- tetragonal ordered W0.5Mo0.5O3 in P4/mmm: WC computed energy band gap 0.00 eV
- Hf2ZrTiO8 in C222, +0.8% uniaxial strain along [001]: DFT (r2SCAN) unit cell dimension a 5.543 Å, b-axis length 10.31 Å, lattice constant c 5.620 Å, density ρ 6.452 g/cc, ⟨d_NN⟩ 2.008 Å, shortest Ti–neighbor distance in the first coordination shell 1.960 Å
- tetragonal samarium hafnium silicide (SmHfSi) in I4/mmm, at 3 gigapascals: DFT (PBE) net spin moment 2.09 Bohr magnetons per atom
- LaNbSe4 in P-4m2: DFT (PBE) (remark: doubtful: it includes the strain energy of another functional's geometry) formation enthalpy -0.96 eV per atom
- orthorhombic ordered PbS0.25Se0.75 in Pmm2, relaxed from a Pmm2 structure: DFT-LDA (remark: doubtful: it includes the strain energy of another functional's geometry) formation enthalpy -0.52 eV per atom
- orthorhombic ordered AlP0.25As0.5Sb0.25 in Pmm2: PET-OMat-S (machine-learned potential) lowest zone-center optical phonon frequency (negative if imaginary) 69.05 cm-1
- monoclinic gallium aluminum nitride (Ga2AlN3) in C2/c: DFT (PBEsol) mean distance between the gallium site and the 6 closest atoms 2.097 Å
- tetragonal intermetallic Fe5Co6Pt2Ni in P4mm: DFT (PBEsol) unit cell dimension a 2.804 Å, lattice constant c 20.47 Å, density ρ 11.16 g/cc, ⟨d_NN⟩ 2.422 Å, shortest Co–neighbor distance in the first coordination shell 2.374 Å, longest Co bond length in the first coordination shell 2.804 Å
- monoclinic ordered Ga0.2Al0.8As in Cm, -1% uniaxial deformation along [001]: PBE0@PBE computed energy band gap 2.59 eV
- trigonal titanium vanadium aluminum carbide (Ti3V3Al2C4) in P3m1: DFT (PBEsol) formation enthalpy -0.72 eV per atom
- C11b NbSi2 in I4/mmm, (001)-plane biaxial strain: +1%: DFT-LDA (remark: without LO-TO splitting) highest phonon wavenumber at q = 0 (without LO–TO splitting) 337 cm-1
- SiO2 in P3121: DFT (PBEsol) (remark: without LO-TO splitting) highest phonon wavenumber at q = 0 (without LO–TO splitting) 1134 cm-1; vs experiment: highest zone-centre phonon 1157 cm⁻¹ (1.5 K, infrared reflectivity fit)
- BN in P63/mmc, +1.2% biaxial strain in the (0001) plane: optB88-vdW volume per atom 9.2 Å³ per atom; vs experiment: unstrained BN (P63/mmc): volume 9.04 Å³/atom (diffraction)
- tetragonal calcium zinc oxide (CaZnO2) in I41/amd: DFT (PBEsol) volume per atom 11.7 Å³ per atom
- orthorhombic HfSiO4 in Imm2, at 7.5 gigapascals: DFT-LDA directional harmonic mean hole mass ⟨1/m_h*⟩⁻¹ 2.104 m0
- trigonal In2GaP2Sb in P3m1: DFT (r2SCAN) average electron effective mass 0.05 m0